First-principles data

With r2SCAN, we obtain for FeV2InN (space group P4/mmm) (on the lattice of FeCo2InN) a density of states N(E) averaged over approximately EF ± 0.2 eV of 0.664 states/eV per atom, a spin polarization near the Fermi level of -32.73 %, a Voigt–Reuss–Hill shear modulus of 113.4 GPa, a modulus of elasticity (Hill average) of 299.6 GPa, a c11 of 465.3 GPa and a c12 of 212.6 GPa.
With SevenNet-0+D3(BJ) (machine-learned potential), we obtain for ZrP2O6F2 (space group P-3m1) an average volume per atom of 14 Å³ per atom.
With r2SCAN, we obtain for Al5 Pd1 Y1 (space group P4/mmm, No. 123) (-0.5% uniaxial strain along [100]) a c-axis lattice parameter of 6.885 Å, a volumetric mass density of 4.317 g cm⁻³, an average nearest-neighbor distance ⟨dNN⟩ of 2.673 Å, a minimum first-shell distance around Y of 2.972 Å, a longest Y bond length in the first coordination shell of 3.037 Å and an average strain perpendicular to the loading direction of 0.078 %.
Calculations on VCoFe (space group P4/nmm) with LAK (remark: doubtful) yield an average volume per atom of 13 Å³ per atom.
With rVV10, we obtain for C50H56F4N4S2 (space group P-1, No. 2) an electron effective mass of 1.92 m_e.
Calculations on alpha-PbO (space group P4/nmm) with LDA yield an average volume per atom of 19 Å³ per atom. In experiments on it, the volume is 19.63 Å³/atom (78 K, diffraction).
Calculations on As1 Co1 Ni1 (space group P-62m, No. 189) with PBEsol yield a calculated VBM–CBM gap of 0.0 eV.
With HSE06+BSE, we obtain for Bi1 Ga1 O8 Ta2 (space group Cm, No. 8) (on the lattice of InGaTa2O8) an electron–hole binding energy of the lowest direct excitonic state of 0.628 eV, a spectral position of the lowest-energy bright exciton of 3.546 eV and a refractive index at λ = 589 nm from the Bethe–Salpeter equation of 2.304.
With rVV10, we obtain for CS2 (space group P42/mnm) (at 2 GPa) an electron effective mass of 0.82 m_e.
Calculations on Gd1 In4 La3 (space group P4/mmm, No. 123) with PBEsol yield an E_f of -0.5 eV/atom.
With PET-OMat-S (machine-learned potential), we obtain for Hg3STe2 (space group P1) an average volume per atom of 32 Å³ per atom.
Calculations on Fe2 Ga3 In1 Se8 (space group C2, No. 5) (spins ferromagnetic) with r2SCAN yield a maximum spin magnetic moment on a single atom of 3.255 Bohr magnetons.